Computed values

* Al6GaP4As3 in R3m: r²SCAN+D3(BJ)-ATM mean atomic volume 21 Å3/atom
* ordered Sn0.25Ge0.75S in Pm, +2.4% biaxial strain in the (001) plane: r²SCAN+rVV10 mean atomic volume 23 Å3/atom
* Cu2CdI4 in I-42m: DFT-PBEsol mean atomic volume 32 Å3/atom
* NaCu2PSe2S2 in Fmm2: DFT-PBEsol mean atomic volume 20 Å3/atom
* ordered In0.6Al0.4As0.6Sb0.4 in R3m, +3% biaxial strain in the (10-10) plane: HSE12s+SOC mean atomic volume 30 Å3/atom
* YTlSSe in P-6m2: DFT (LDA) mean atomic volume 25 Å3/atom
* Y2CrN in R-3m: rSCAN mean atomic volume 20 Å3/atom
* Al4SiC4 in P63mc, +3% uniaxial strain along [1-100]: PET-OMat-S+D3(BJ) (machine-learned potential) mean atomic volume 11 Å3/atom; vs observed: unstrained Al4SiC4 (P63mc): volume = 11.20 Å³/atom (298 K, diffraction)